First-principles data

Ga2GeO5 [Cmcm, #63]; r2SCAN; formation energy -1.93 eV/atom
LaGaIrO6 [P-31c, #163]; r2SCAN; formation energy -1.97 eV/atom
Bi2Ge2Te5 [R3m, #160]; r2SCAN+rVV10; formation energy -0.14 eV/atom [lab value: Bi2Ge2Te5 (P-3m1): formation enthalpy = -210 kJ/mol (powder, 298 K, EMF of concentration cells)]
AgRu2(P2O7)2 [P-1, #2]; r2SCAN; formation energy -1.85 eV/atom
Sr4FeRuO8 [Cmmm, #65]; r2SCAN+U; formation energy -2.54 eV/atom
CeBiOS2 [P4/nmm, #129]; r2SCAN+rVV10; formation energy -1.95 eV/atom
BiCu6O8 [Fm-3m, #225]; r2SCAN; formation energy -0.78 eV/atom
MgZnPdO4 [Imma, #74]; r2SCAN; formation energy -1.59 eV/atom
Sr2AuP [P2_1/m, #11]; r2SCAN+rVV10; formation energy -1.06 eV/atom
PbC4NH5S2 [P-1]; r2SCAN+rVV10; formation energy -0.14 eV/atom
NaH6TeO6F [R3, #146]; r2SCAN+rVV10; formation energy -1.33 eV/atom
GdP5 [P21/m]; r2SCAN; formation energy -0.64 eV/atom
Ho6MnTe2 [P-62m]; r2SCAN+rVV10; formation energy -0.73 eV/atom
CaLaAgF6 [P3, #143]; r2SCAN; formation energy -3.66 eV/atom
monoclinic Na2CO3; r2SCAN; formation energy -1.88 eV/atom [lab value: formation enthalpy = -1131 kJ/mol (298 K)]
Ba3Ga2N4 [Pnna, #52]; r2SCAN; formation energy -0.72 eV/atom